Calculated properties

At the PBE level, InAlO3 in C2/m, monoclinic shows a calculated band gap of 2.19 eV.
According to PBEsol, Tl2HI in P4/mmm, tetragonal (P = 1 GPa) has a calculated band gap of 0.00 eV.
According to PBEsol, defect stannite ZnIn2Se4 in I-42m (remark: doubtful: it includes the strain energy of another functional's geometry) has an E_f of -0.55 eV/atom.
According to LDA, LiCu2P2 in I4/mmm, tetragonal (+1.2% strain applied along the [001] axis) has an average DOS within approximately ±0.2 eV of the Fermi level of 0.180 states/eV per atom, a strain energy per atom of 1.196 meV per atom and a σ (uniaxial, tension positive) of 2.262 GPa.
According to AM05, MgZnO2 in P3m1, trigonal has an E − E(Cm) of -1.30 meV per atom.
At the EAM (force field) level, WRe in Cmmm, orthorhombic (-2% (100) biaxial strain) (remark: without LO-TO splitting) shows an ω_max(Γ) of 235 cm-1.
At the HSE06 level, MgSnO2 in Pmn21, orthorhombic (lattice fixed to that of MgZnO2) shows a calculated band gap of 1.37 eV.
At the GW (G₀W₀@PBE) level, GaIn3O6 in R3 shows a calculated smallest direct gap of 2.700 eV.
According to PBEsol, CsCaH3 in Pm-3m (-1% biaxial strain in the (111) plane) has a calculated band gap of 2.76 eV.
At the r2SCAN level, Lu3PbS4 in Pm-3m, cubic shows a bulk modulus B of 90 GPa.
At the r2SCAN level, LiPt2Sn in P63/mmc (-0.75% biaxial strain in the (0001) plane) (remark: doubtful) shows an average DOS within approximately ±0.2 eV of the Fermi level of 0.350 states/eV per atom.
According to PBEsol, beta-Li2SO4 in P21/c (-2.25% uniaxial strain along [010], other dimensions held) has a strain energy per atom of 1.412 meV per atom and a σ (uniaxial, tension positive) of -1.692 GPa.
According to PBEsol, ScInO3 in R3c, rhombohedral (P = 6 GPa) (remark: without LO-TO splitting) has an ω_max(Γ) of 653 cm-1.
At the PBEsol level, lanthanum aluminate in Imma, orthorhombic (+1% strain applied along the [001] axis) shows an electron effective mass m* of 0.65 m_e.
At the HSE06@PBE level, Ge5SiN8 in F-43m (+3% biaxial strain in the (111) plane) shows a calculated smallest direct gap of 2.441 eV.
When Ni3Si (Pm-3m) at ambient pressure is measured, the band gap is 0 eV (metallic, no gap). At the r2SCAN level, Ni3Si in Pm-3m (at 10 GPa) shows a calculated band gap of 0.00 eV.
At the mBJ level, Mg2CdHgTe4 in Cm, monoclinic (-1.5% (001) biaxial strain) shows a hole effective mass (harmonic mean over directions) of 0.373 m_e.
At the SevenNet-l3i5 (machine-learned potential) level, PbAl2ZrO6 in I-42m, tetragonal shows a mean atomic volume of 10.6 Å³/atom.
According to PBEsol, MnCoNi2 in Pmm2, orthorhombic has a calculated band gap of 0.00 eV.
In the lab, unstrained InP (F-43m) shows an electron mass of 0.08 m_e (300 K). At the LDA level, zinc-blende indium phosphide (-1.2% (001) biaxial strain) shows an electron effective mass m* of 0.04 m_e.
At the GFN1-xTB (tight binding) level, Nb2Mo2Se7Te in P3m1, trigonal shows a mean atomic volume of 18.5 Å³/atom.
At the PBE level, spinel CdAl2O4 in Fd-3m (remark: doubtful) shows a hole effective mass (harmonic mean over directions) of 0.726 m_e.
Experimentally, Sn3N4 (γ, spinel, Fd-3m) has a band gap of 1.6 eV (direct, approximate). According to r2SCAN+rVV10, β-tin nitride in P63/m, hexagonal has a calculated smallest direct gap of 0.541 eV.
At the LDA level, 2H-aluminum nitride (sheared by +2.4% between the [0001] and [11-20] axes) shows an electron effective mass m* of 0.32 m_e.
At the HSE06@PBE level, AlBNAs in R3m shows a calculated band gap of 0.96 eV.
Measurements on unstrained KLaTiO4 (P4/nmm) find a = 3.842, c = 13.47 Å (298 K, X-ray powder diffraction). According to PBEsol, Ruddlesden–Popper KLaTiO4 (+1% (001) biaxial strain) has an a-axis length of 3.857 Å, a lattice constant c of 13.27 Å, a mass per unit volume of 4.878 g/cm3, a mean NN distance of 2.113 Å, a shortest K–neighbor distance in the first coordination shell of 2.738 Å and a longest center-to-vertex distance in the K coordination polyhedron of 2.748 Å.
At the rev-vdW-DF2 level, Fe2CoNi5 in Pmmm, orthorhombic shows a calculated band gap of 0.00 eV.
At the rev-vdW-DF2 level, NbTaSe2Te2 in P-6m2, hexagonal shows an E_f of -0.60 eV/atom.
According to PBEsol, ScGaSe2Te in R3m, rhombohedral (remark: doubtful: the gap is so narrow that the bands may be crossed or inverted) has a calculated smallest direct gap of 1.223 eV.
At the LDA level, TiMoCSn in Pmm2, orthorhombic (P = 1.5 GPa) shows an average DOS within approximately ±0.2 eV of the Fermi level of 1.049 states/eV per atom.
At the PBEsol level, Pb6SSe3Te2 in P3m1, trigonal shows a θD^el of 200.1 K.
According to SCAN, zinc-blende tungsten carbide has an average DOS within approximately ±0.2 eV of the Fermi level of 0.478 states/eV per atom and an average Fermi velocity of 4.744 10⁵ m/s.